At the GGA-PBEsol level, Li2Rb3I5 (space group Imm2) (in the Cs3Li2I5 lattice) (remark: without LO-TO splitting) shows a highest Γ-point phonon frequency of 293 cm⁻¹. At the optB88-vdW level, CrMoNi8 (space group P4/m) shows a ΔH_f of -0.05 eV atom⁻¹. Measurements on NaBiS2 (alloy, Fm-3m) find a band gap of 1.4 eV (nanostructure, optical absorption). At the HISS level, NaBiS2 (sodium bismuth sulfide) (space group R-3m) shows a calculated E_g^dir of 2.682 eV. According to PET-OMat-S (machine-learned potential), ZnPtTaLi (space group F-43m) (remark: without LO-TO splitting) has a highest Γ-point phonon frequency of 406 cm⁻¹. At the PET-MAD-S 1.6+D3(BJ) (machine-learned potential) level, W4S6TeSe (space group Cm) shows a Voigt–Reuss–Hill shear modulus of 34.34 GPa, an aggregate Young's modulus Y (VRH) of 85.08 GPa, a highest zone-center phonon frequency of the computed cell of 413.1 cm⁻¹, a mixing energy relative to W2S3Se and W2S3Te in the Pm structure of 0.049 meV per atom and a polycrystalline Poisson's ratio ν (Hill average) of 0.239. According to SG4, GaIn3P2Sb2 (space group R3m) ((0001) biaxial strain, ε = +1.2%) has a volume of 28.7 A^3/atom. According to MACE-MPA-0 (machine-learned potential), Ga2BNP2 (space group Cm) has a volume of 14.5 A^3/atom. At the r2SCAN meta-GGA level, RbZn4P2Bi (space group R-3m) (on the lattice of RbCd4P2Bi) shows a mean NN distance of 2.678 angstrom and an avg. 1NN shell distance (Zn site) of 2.554 angstrom. At the r²SCAN+D3(BJ)-ATM level, Nb2TiPtS8 (space group P3m1) ((0001) biaxial strain, ε = +2.4%) shows a mean density of states in a window of roughly ±0.4 eV centred on E_F of 0.422 states/eV per atom, a strain-induced change in total energy of 13.20 meV per atom and an average of the two in-plane principal stresses (tension taken as positive) of 4.320 GPa. According to DFT-LDA, InGa2PSb2 (space group P3m1) has a mean density of states in a window of roughly ±0.2 eV centred on E_F of 0.091 states/eV per atom. At the MACE-MPA-0 (machine-learned potential) level, KHfO3 (space group C2/m) (remark: without LO-TO splitting) shows a highest Γ-point phonon frequency of 978 cm⁻¹. Experiment gives unstrained Li2O (Fm-3m) a volume of 8.22 Å³/atom (diffraction). At the rigid-ion Morse (force field) level, Li2O (lithia) (space group Fm-3m) ([110] axis strained uniaxially by +0.8%) shows a volume of 8.3 A^3/atom. At the PET-OMat-S (machine-learned potential) level, PbSrSeO6 (space group P312) shows a volume of 14.9 A^3/atom. At the vdW-DF-C09 level, Pt2Ti2Sr (space group I4/mmm) (in the SrZr2Pt2 lattice) shows a calculated E_gap of 0.00 eV. At the r2SCAN meta-GGA level, Bi2In2SO5 (space group P1) shows a calculated E_gap of 1.89 eV. According to GGA-PBEsol, Ti2LiC (space group R3m) has a calculated E_gap of 0.00 eV.